Zn2Al3 in C2/m; SevenNet-0 (machine-learned potential); E_form: 0.0 eV atom⁻¹
Sn2AuAg4In5 in Cm; DFT-PBEsol; E_form: 0.0 eV atom⁻¹
ordered Mg0.5Zn0.5Al2S4 in F-43m; MACE-MPA-0 (machine-learned potential); E_form: -1.1 eV atom⁻¹
copper antimony disulfide in Pmn21; DFT-PBEsol; E_form: -0.2 eV atom⁻¹ [expt.: CuSbS2 (Pnma): formation enthalpy = -126.9 kJ/mol (powder, 298 K, EMF with a Cu+ solid electrolyte)]